First-principles data

CsCl-type yttrium phosphide | DFT-LDA | calculated band gap: 0.00 eV [lab value: YP (Fm-3m): band gap = 1.0 eV]
C2H6Zn (space group P21/c), at 1 GPa | r2SCAN+D3(BJ) | atomic volume: 8.6 Å3/atom
tetragonal LaRu₂GeSi (space group I4mm, #107) | DFT (PBEsol) | ΔH_f: -0.79 eV/atom
tetragonal C₄H₁₂Cl₂CoN₂₀ (space group P4nc, #104), at 8 GPa | vdW-DF (remark: doubtful) | hole conductivity effective mass (directional harmonic mean): 1.166 m_0
triclinic C₁₄H₁₂N₂O₄ (space group P1̄, #2), +0.8% biaxial strain in the (001) plane | r2SCAN+D3(BJ) | atomic volume: 9.2 Å3/atom [lab value: unstrained C14H12N2O4 (P-1): volume = 9.71 Å³/atom (173 K, diffraction)]
rhombohedral InSbF₆ (space group R3̄, #148) | r2SCAN meta-GGA (remark: doubtful: two programs disagree under PBEsol) | hole conductivity effective mass (directional harmonic mean): 4.266 m_0
cubic WGaBr₆ (space group F4̄3m, #216) | HSE06 hybrid DFT | atomic volume: 34.1 Å3/atom
tetragonal BaCu₂S₂ (space group I4/mmm, #139), +5.4% shear strain between [001] and [100] | GW (G₀W₀@PBE) | calculated band gap: 0.82 eV [lab value: unstrained BaCu2S2 (α, Pnma): band gap = 2.3 eV]
orthorhombic CdZnTe₂ (space group Fdd2, #43) | DD-RSH-CAM | calculated band gap: 1.91 eV
rhombohedral Bi₂Sb₂Se₃Te₃ (space group R3̄m, #166), R-3m order with 0% unlike pairs | HSE06+D3(BJ) | calculated band gap: 0.55 eV
cubic V₃Pd (space group Pm3̄m, #221) | r2SCAN meta-GGA | density of states within about 0.2 eV of the Fermi energy: 1.604 states/eV per atom | average band velocity magnitude at E_F: 2.749 10⁵ m/s
tetragonal Cd₂Zn₂SeTe₃ (space group P4̄m2, #115) | GW (G₀W₀@HSE06) | calculated band gap: 1.94 eV
monoclinic Cs₂KRbSe₆ (space group Cm, #8) | DFT (PBEsol) | atomic volume: 33.4 Å3/atom
C2H3N (space group P21/c), at 3 GPa | DFT-LDA | conduction-band effective mass: 1.25 m_0
tetragonal CaPt₂As (space group I4̄2d, #122), on the lattice of BaPt2As | r2SCAN meta-GGA | ⟨d_NN⟩: 2.666 Å | mean bond length between the Ca site and its 12 nearest neighbours: 3.604 Å
hexagonal Sc₂ZrO (space group P6₃/mmc, #194) | DFT-LDA | atomic volume: 16.3 Å3/atom
triclinic In₄TeSeS₂ (space group P1, #1) | rev-vdW-DF2 | ΔH_f: -0.48 eV/atom
TiZn2Al5 (space group C2/m), +2% biaxial strain in the (010) plane, other dimensions held | r2SCAN meta-GGA | density of states within about 0.2 eV of the Fermi energy: 0.306 states/eV per atom | strain-induced change in total energy: 8.248 meV atom⁻¹ | average in-plane normal stress (+ tensile, − compressive): 3.938 GPa
monoclinic Ag₂HgSnSTe₃ (space group Cc, #9) | HISS | calculated band gap: 0.68 eV
rhombohedral K₂ScTlCl₆ (space group R3, #146), R3 order with 80% unlike pairs | DFT (PBEsol) | hole conductivity effective mass (directional harmonic mean): 1.441 m_0 | total energy minus that of the R3 configuration in which 100% of pairs are unlike: -1.385 meV atom⁻¹
monoclinic MnNi₂Bi₃S₆ (space group C2/m, #12) | r2SCAN meta-GGA | total magnetic moment per atom: 0.51 μB/atom
tetragonal Mn₃Ta₅ (space group P4/mmm, #123) | DFT (PBEsol) | atomic volume: 14.9 Å3/atom
Sr2Pd3MgBi4 (space group P-4m2) | r2SCAN+rVV10 (remark: doubtful) | density of states within about 0.2 eV of the Fermi energy: 0.330 states/eV per atom
trigonal Lu₃IrCo₂ (space group P3̄m1, #164) | SevenNet-0 (machine-learned potential) | K_0: 123 GPa
tetragonal La₂Mn₃ZnGe₄ (space group P4̄m2, #115) | SevenNet-l3i5 (machine-learned potential) (remark: without LO-TO splitting) | maximum zone-center phonon frequency (no LO-TO splitting): 230 cm-1
trigonal Au₇Ni₂ (space group P3̄1m, #162), -0.5% uniaxial strain along [1-100] | SevenNet-l3i5 (machine-learned potential) | atomic volume: 17.0 Å3/atom
W4Nb3ReSn4 (space group Amm2) | r2SCAN+rVV10 | calculated band gap: 0.00 eV
tetragonal Cs₂TaOBr₅ (space group I4mm, #107), at 1.5 GPa | HSE06 hybrid DFT | ΔV/V_0: -11.27 %
tetragonal Ag₂MnSiSe₄ (space group I4̄, #82), on the lattice of Na2MnSiSe4 | mBEEF | total magnetic moment per atom: 0.00 μB/atom
AgZn2GaTe4 (space group I-42m) | DFT (PBEsol) | conduction-band effective mass: 0.06 m_0
rhombohedral TiMoCo₁₀ (space group R3̄, #148) | DFT (PBEsol) | atomic volume: 10.9 Å3/atom
monoclinic Rb₂PbCd₂Se₄ (space group C2/m, #12), at 6 GPa | DFT (PBEsol) | median optical transition energy: 4.436 eV